ZrCd2 (I4/mmm), +3% biaxial strain in the (001) plane | revTPSS | calculated bandgap energy: 0.0 eV
KYS2 (R-3m), at 2 GPa | PBEsol | calculated bandgap energy: 2.2 eV; vs lab value: KYS2 (R-3m): band gap = 4.01 eV (doped, band edge in photoluminescence excitation)
AlCo₂Ni (P2₁/m), in the unit cell of IrCo₂Ni | r2SCAN | calculated bandgap energy: 0.0 eV
tungstenite (WS₂) (P6₃/mmc) | GFN1-xTB (tight binding) (remark: doubtful: it relaxed to a cell whose proportions differ from the given one's by over 8%) | calculated bandgap energy: 1.8 eV; vs lab value: band gap = 1.4 eV (2H, bulk, indirect)
Y3Sc2In3N8 (Cm) | PBE0 | calculated bandgap energy: 2.9 eV
Tl₂Ga₂SSe₃ (P3m1), at p = 0.5 GPa | LDA | calculated bandgap energy: 0.0 eV
Ag₂AlGaS₄ (I4̄) | LDA | calculated bandgap energy: 1.3 eV
GeO (P4/nmm) | r²SCAN+rVV10 | calculated bandgap energy: 1.2 eV